Ti2Ga2SnGe (space group P4mm), -2.4% biaxial strain in the (001) plane by DFT (PBEsol) → strain normal to the (001) plane 1.256 %
hexagonal TaMnFe4 (space group P-6m2, no. 187) by DFT (PBE) → density of states within about 0.4 eV of the Fermi level 1.010 states/eV per atom, spin polarisation near the Fermi level 2.42 %, largest spin moment on one atom 3.260 μB
orthorhombic ordered GeS0.4Se0.6 (space group Immm, no. 71), at 1 GPa by DFT (PBEsol) → lattice constant a 3.846 Å, lattice constant b 5.448 Å, lattice constant c 19.24 Å, density 5.471 g/cm³, mean distance to the nearest neighbour 2.698 Å, shortest distance from S to its first shell of neighbours 2.665 Å
monoclinic ordered CdTe0.75S0.25 (space group Cm, no. 8) by DFT (PBEsol) → mean electron mass 0.05 m_e
orthorhombic ordered Mg0.75Cd0.125Zn0.125O (space group Cmmm, no. 65) by DFT-LDA → energy of formation -2.67 eV/atom
rhombohedral BaAl2SnO6 (space group R32, no. 155) by HSE06 hybrid DFT → calculated band gap 1.66 eV
trigonal ordered Si0.5Ge0.5 (space group P3m1, no. 156) by PBE0 → calculated band gap 1.69 eV; vs experiment: Si0.5Ge0.5 (alloy, amorphous): optical gap 1.45 eV (film, hydrogenated a-Si,Ge:H, about 50 at.% Ge, glow discharge, Tauc plot)
monoclinic ZrNbGe2Si2 (space group C2, no. 5) by DFT (PBE) → volume 16.5 Å³/atom
rock-salt scandium nitride (space group Fm-3m, no. 225) by PET-MAD-S 1.6 (machine-learned potential) → volume 11.2 Å³/atom; vs experiment: volume 11.39 Å³/atom (diffraction)
tetragonal Hf2TiSiO8 (space group I-4m2, no. 119), +2% biaxial strain in the (001) plane by DFT-LDA → volume 11.5 Å³/atom
Ga2Al3P4As (space group R3m) by MACE-MPA-0 (machine-learned potential) → volume 21.2 Å³/atom
trigonal CoCu2Al6 (space group P-3m1, no. 164) by rVV10 (remark: doubtful: it includes the strain energy of another functional's geometry) → energy of formation -0.22 eV/atom